Calculated properties

Q: What does DFT-PBE give for TlZrGd (P6₃/mmc)?
A: The calculated band gap is 0.00 eV.

Task: estimate the hybrid DFT (HSE06) result for AlBe₂LiTe₄ (I4̄2m).
Answer: calculated band gap 2.83 eV

Q: What does hybrid DFT (HSE06) give for bismuth(III) oxide (Cmc2₁)?
A: The calculated band gap is 3.00 eV.
In the lab, Bi2O3 (P21/c) shows a band gap of 2.8 eV (approximate).

Task: estimate the hybrid DFT (HSE06) result for LiSClO3 (P1).
Answer: calculated band gap 6.44 eV

Task: estimate the hybrid DFT (HSE06) result for Ba2InOsO6 (Fm-3m).
Answer: calculated band gap 2.41 eV

Q: What does hybrid DFT (HSE06) give for AuRbCl₂ (C2/m)?
A: The calculated band gap is 4.34 eV.

Task: estimate the hybrid DFT (HSE06) result for aluminum monoxycarbide (Pna2₁).
Answer: calculated band gap 3.93 eV

Task: estimate the hybrid DFT (HSE06) result for Ca2BeReN4 (I-4).
Answer: calculated band gap 0.66 eV

Task: estimate the GW (G0W0@HSE06) result for orthorhombic bismuth trifluoride.
Answer: calculated band gap 8.21 eV

Q: What does DFT (r2SCAN) give for cubic perovskite ZnAgF₃?
A: The calculated band gap is 2.04 eV.

Task: estimate the r2SCAN+U result for TcVSr₂O₆ (Cmmm).
Answer: calculated band gap 0.44 eV

Q: What does hybrid DFT (HSE06) give for strontium aluminate (I4̄)?
A: The calculated band gap is 6.09 eV.
In experiments on SrAl2O4 (P21), the band gap is 6.5 eV.